Simulation summary

- C6N6O3 (space group P21, #4), at 2 GPa: HSE06+D3 calculated VBM–CBM gap 3.72 eV
- ordered W0.75Mo0.25S2 (space group P-6m2, #187): PBEsol+DMFT calculated VBM–CBM gap 0.82 eV; vs experiment: W0.75Mo0.25S2 (alloy, P63/mmc): optical gap 1.9 eV (1 layer, reflectance contrast at room temperature)
- InCuSi2O6 (space group R3, #146), (0001) in-plane biaxial strain of +1%: evGW0@r2SCAN calculated VBM–CBM gap 2.49 eV
- W2B (space group I4/mcm): HISS+SOC calculated VBM–CBM gap 0.00 eV; vs experiment: band gap 0 eV (a metal, no gap)
- VMo3S8 (space group P-6m2, #187), (0001) in-plane biaxial strain of +1.5%: MS-B86bl calculated VBM–CBM gap 0.00 eV
- P (space group R-3m, #166): rev-vdW-DF2 calculated VBM–CBM gap 0.00 eV; vs experiment: P (black phosphorus, Cmce): band gap 0.3 eV (direct)
- MnBa3Sb2O6 (space group P-3m1, #164), at 6 GPa: HSE calculated VBM–CBM gap 0.00 eV
- Ru2NpSi2 (space group I4/mmm, #139): HSE calculated VBM–CBM gap 0.00 eV
- MnRbCl3 (space group P4/mbm, #127), parallel spin alignment: HSE calculated VBM–CBM gap 3.65 eV
- Rb4O8ICl3 (space group Imm2, #44): HSE calculated VBM–CBM gap 3.10 eV
- Ga2In2Te3Se3 (space group Cm, #8): evGW@r2SCAN calculated VBM–CBM gap 1.26 eV
- GaNiMg2O6 (space group R3, #146): HSE calculated VBM–CBM gap 0.00 eV
- NiWSe4 (space group P2/c): HSE calculated VBM–CBM gap 0.00 eV
- InZr2N (space group P63/mmc, #194), uniaxial ε_[0001] = +1%, ε_⊥ = 0: GGA-PBEsol calculated VBM–CBM gap 0.00 eV
- RuH3 (space group Pm-3m, #221), at the lattice parameters of FeH3: r²SCAN calculated VBM–CBM gap 0.00 eV
- BaGe3O4 (space group P-62c, #190): WC calculated VBM–CBM gap 2.05 eV
- C5H4N2Se2 (space group P21/m, #11), (010) in-plane biaxial strain of +1%: rVV10 calculated VBM–CBM gap 0.00 eV
- ZnAgLaSr (space group Cm, #8): r²SCAN calculated VBM–CBM gap 0.00 eV
- PdNbSi (space group Pnma, #62), (001) in-plane biaxial strain of +2%: HSE12 calculated VBM–CBM gap 0.00 eV
- MgPt4PdSb (space group P4/mmm): TM calculated VBM–CBM gap 0.00 eV
- Ba2NbIrO6 (space group Fm-3m): DD-r2SCANH calculated VBM–CBM gap 2.84 eV
- Hf5S2Se6Te2 (space group P3m1): LAK calculated VBM–CBM gap 0.00 eV
- SnMn2SeS2 (space group C2/m): HISS (remark: not the ground state) calculated VBM–CBM gap 0.00 eV
- CdCaC2O6 (space group R-3, #148): GGA-PBEsol calculated VBM–CBM gap 3.58 eV
- MnGe (space group P6/mmm, #191): GGA-PBEsol calculated VBM–CBM gap 0.00 eV; vs experiment: MnGe (P213): band gap 0 eV (a metal, no gap)
- Ge5Si8C (space group R3m, #160), (0001) in-plane biaxial strain of -3%, no out-of-plane cell relaxation: GGA-PBEsol calculated VBM–CBM gap 0.00 eV
- Pt7Ge3Si (space group P-6m2, #187), at the lattice parameters of Ni7Ge3Si: HSE calculated VBM–CBM gap 0.00 eV
- C4H20Cl6Ir2O6 (space group P-1, #2), ε_[100] = -1.5%, uniaxial: rVV10 calculated VBM–CBM gap 1.88 eV
- ordered Hf0.5Zr0.5Ag4 (space group C2/m, #12), ε_[100] = +3.6%, uniaxial: HSE calculated VBM–CBM gap 0.00 eV
- GaAlCoY (space group Cmc21, #36): PBEsol+DMFT calculated VBM–CBM gap 0.00 eV
- Cu4MnS5 (space group I-4, #82), (001) in-plane biaxial strain of +2%: r²SCAN calculated VBM–CBM gap 0.00 eV
- Zn5NiTi2 (space group I4/mmm, #139), (110) in-plane biaxial strain of +1%: HSE calculated VBM–CBM gap 0.00 eV